DFT results

Compound & experiment & Theory & V/N [Å³ per atom] \\
\hline
spinel mercury chromium selenide & - & r²SCAN & 22.7 \\
CuAl2-type diiron boride & volume = 9.24 Å³/atom (diffraction) & LDA & 8.2 \\